Computed values

We ran DFT (LDA) on wurtzite AlN with Mg on 12.5% of the cation sites and Zr on 12.5% of the cation sites, with the dopants filling whole columns along c (stress-free, Al36Mg6Zr6N48 cell) (remark: not checked against measurements) and found that its a is 3.193 Å and its unit-cell edge c is 4.959 Å.
When δ-Ni2Al3 (P-3m1) is calculated with DFT-r2SCAN, the lattice constant a is 4.0061 Å and the unit-cell edge length c is 4.8662 Å. Measurements on it find a = 4.036, c = 4.896 Å.
When NbIr3 (Pm-3m) is calculated with DFT-r2SCAN, the lattice constant a is 3.900 Å. Experimentally, it has a = 3.89 Å (L1_2).
We ran r2SCAN+rVV10 on TiO2 (rutile phase, 8-f.u. supercell, 1 Ti replaced with Hf) (coherent (110) epitaxy on MoO2, film symmetry Cm, indexed on the ideal rutile cell with a ≤ b) (remark: not checked against measurements; for one orientation of the dopants) and found that its lattice constant a is 4.776 Å, its cell parameter along the b axis is 4.776 Å, its cell parameter along the c axis is 2.781 Å, its V/Z is 31.69 Å^3 and its maximum deviation from 90° of the angles between lattice vectors is 2.3 °.
We ran r2SCAN+rVV10 on Zn-doped Al0.75Sc0.25N in the planar-constrained layered hexagonal phase (6.25% cation substitution, compensating vacancies at 2.08% of N sites) (fully relaxed, single Al33Sc12Zn3N47 SQS) (remark: not checked against measurements) and found that its a is 3.419 Å and its unit-cell edge c is 4.241 Å.
When layered hexagonal (held flat) Al0.67Sc0.33N with Ca on 2.08% of the cation sites and Hf on 2.08% of the cation sites (stress-free, one quasi-random Al30Sc16HfCaN48 cell) is calculated with r2SCAN+rVV10 (remark: not checked against measurements), the a is 3.453 Å and the unit-cell edge c is 4.309 Å.
We ran r2SCAN+rVV10 on wurtzite AlN alloyed with Sc at 8.33% of the cation sites ((0001) thin film under -3% biaxial strain, one quasirandom Al44Sc4N48 supercell) (remark: not checked against measurements) and found that its a is 3.047 Å and its unit-cell edge c is 5.087 Å.
We ran DFT-PBEsol on SrSnO3 (perovskite) ((110) thin film at a biaxial misfit strain of -2%, Pnma symmetry, a ≤ b in pseudocubic notation) (remark: not checked against measurements) and found that its lattice constant a is 4.042 Å, its cell parameter along the b axis is 4.042 Å, its cell parameter along the c axis is 3.963 Å, its V/Z is 64.71 Å^3, its average bond angle at the anions bridging octahedra is 155.0 ° and its maximum deviation from 90° of the angles between lattice vectors is 2.2 °.
We ran DFT-PBEsol on B1-phase Al0.67Sc0.33N with B occupying 8.33% of cation sites (fully relaxed, single Al28Sc16B4N48 SQS) (remark: not checked against measurements) and found that its a is 4.225 Å.
We ran DFT-r2SCAN on CaRhIn4 (Pmma) (cell edges ordered b < c < a) and found that its lattice constant a is 8.683 Å, its unit-cell edge length b is 4.264 Å and its unit-cell edge length c is 7.465 Å.
We ran r2SCAN+rVV10 on the 180° domain wall on (100) in tetragonal Pb0.833Sr0.167TiO3 (one random arrangement of 180 sites) and found that its lattice parameter a of a single domain is 3.889 Å and its c (single domain) is 4.104 Å.
We ran DFT-r2SCAN on CrB-type ScSi and found that its lattice constant a is 3.9916 Å, its unit-cell edge length b is 9.8911 Å and its unit-cell edge length c is 3.6634 Å. Measurements on it find a = 3.988, b = 9.882, c = 3.659 Å (powder, experimental cell quoted from ICSD 42946, on the paper's own axes).
We ran DFT (LDA) on B1-phase Ga0.75Sc0.25N with Lu occupying 2.08% of cation sites (fully relaxed, single Ga35Sc12LuN48 SQS) (remark: not checked against measurements) and found that its a is 4.266 Å.
When wz-ZnO ((0001) growth plane, +2% biaxial strain) is calculated with DFT-r2SCAN (remark: not checked against measurements), the a is 3.300 Å and the unit-cell edge c is 5.098 Å.
When barium-doped Hf0.5Zr0.5O2 in the polar Pca2_1 phase, Ba on 6.25% of cation sites with compensating V_O on 3.12% of O sites ((001) thin film under -2% biaxial strain, one quasirandom Hf15Zr15Ba2O62 supercell) is calculated with DFT-PBEsol (remark: not checked against measurements), the a is 5.180 Å, the unit-cell edge b is 4.932 Å and the unit-cell edge c is 5.185 Å.
When aluminum-doped Hf0.75Zr0.25O2 in the polar Pca2_1 phase, Al on 12.5% of cation sites with compensating V_O on 3.12% of O sites (fully relaxed, single Hf21Zr7Al4O62 SQS) is calculated with DFT-HSE06 (remark: not checked against measurements), the a is 5.289 Å, the unit-cell edge b is 4.987 Å and the unit-cell edge c is 5.058 Å.
We ran DFT-PBEsol on polar orthorhombic ZrO2 (space group 29) with a cation-site Ti fraction of 6.25% ((001) thin film under +1% biaxial strain, one quasirandom Zr30Ti2O64 supercell) (remark: not checked against measurements) and found that its a is 5.301 Å, its unit-cell edge b is 5.080 Å and its unit-cell edge c is 5.031 Å.
We ran DFT-PBEsol on NaTaO3 (perovskite) ((001) thin film at a biaxial misfit strain of 0%, Pnma symmetry, a ≤ b in pseudocubic notation) (remark: not checked against measurements) and found that its lattice constant a is 3.890 Å, its cell parameter along the b axis is 3.890 Å, its cell parameter along the c axis is 3.889 Å, its V/Z is 58.86 Å^3, its average bond angle at the anions bridging octahedra is 158.0 ° and its maximum deviation from 90° of the angles between lattice vectors is 0.6 °.
When HfNi4P2 (P42/mnm) is calculated with DFT-r2SCAN, the lattice constant a is 6.873 Å and the unit-cell edge length c is 3.530 Å.
We ran DFT-PBEsol on layered hexagonal (held flat) AlN with Sc on 16.7% of the cation sites (stress-free, one quasi-random Al40Sc8N48 cell) and found that its a is 3.368 Å and its unit-cell edge c is 4.208 Å.
We ran DFT (LDA) on rock salt GaN with Mg on 25% of the cation sites and Si on 25% of the cation sites (stress-free, one quasi-random Ga24Mg12Si12N48 cell) (remark: not checked against measurements) and found that its a is 4.137 Å.
We ran DFT (LDA) on perovskite SrTiO3:Ba (3 Ba_Sr per 4 f.u.) (lowest arrangement found, (001) film at +1% biaxial strain, space group Pmm2, pseudocubic axes a ≤ b) (remark: not checked against measurements; for one orientation of the dopants) and found that its lattice constant a is 3.964 Å, its cell parameter along the b axis is 3.964 Å, its cell parameter along the c axis is 3.889 Å, its V/Z is 61.10 Å^3 and its average bond angle at the anions bridging octahedra is 173.7 °.
When Li2PtIn (F-43m) is calculated with DFT-r2SCAN, the lattice constant a is 6.3282 Å.
When C49-TiSi2 is calculated with RPBE, the lattice constant a is 3.5697 Å, the unit-cell edge length b is 13.6729 Å and the unit-cell edge length c is 3.5987 Å. Measurements on TiSi2 (Cmcm) find a = 3.55, b = 13.49, c = 3.55 Å (film, X-ray diffraction, on the paper's own axes).
We ran DFT-PBEsol on L12 TaIr3 and found that its lattice constant a is 3.8834 Å. In experiments on it, a = 3.889 Å (diffraction).
When Ca/Hf co-doped rocksalt AlN with 16.7% Ca and 16.7% Hf on the cation sites (fully relaxed, single Al32Ca8Hf8N48 SQS) is calculated with DFT-r2SCAN (remark: not checked against measurements), the a is 4.348 Å.
We ran DFT (LDA) on zirconium-doped Pca2_1 HfO2 (25% of cation sites) with the dopants filling neighbouring cation planes perpendicular to the polar c axis successively (unstrained Hf24Zr8O64 supercell) and found that its a is 5.190 Å, its unit-cell edge b is 4.987 Å and its unit-cell edge c is 5.006 Å.
When zinc blende GaN co-doped with 4.17% Zn and 2.08% Nb on the cation sites (fully relaxed, single Ga45Zn2NbN48 SQS) is calculated with DFT-PBEsol (remark: not checked against measurements), the a is 4.510 Å.
When zinc blende AlN with Lu on 8.33% of the cation sites (stress-free, one quasi-random Al44Lu4N48 cell) is calculated with DFT-PBEsol (remark: not checked against measurements), the a is 4.435 Å.
When ZB GaN containing 16.7% neodymium (cation basis) (fully relaxed, single Ga40Nd8N48 SQS) is calculated with DFT-r2SCAN (remark: not checked against measurements), the a is 4.655 Å.
We ran DFT-r2SCAN on aluminum-doped ZrO2 in the polar Pca2_1 phase, Al on 6.25% of cation sites with compensating V_O on 1.56% of O sites (fully relaxed, single Zr30Al2O63 SQS) (remark: not checked against measurements) and found that its a is 5.276 Å, its unit-cell edge b is 5.054 Å and its unit-cell edge c is 5.081 Å.
We ran DFT-r2SCAN on magnesium- and titanium-codoped wurtzite AlN, with 16.7% and 16.7% of cation sites occupied, respectively ((0001) thin film under 0% biaxial strain, one quasirandom Al32Mg8Ti8N48 supercell) (remark: not checked against measurements) and found that its a is 3.189 Å and its unit-cell edge c is 5.016 Å.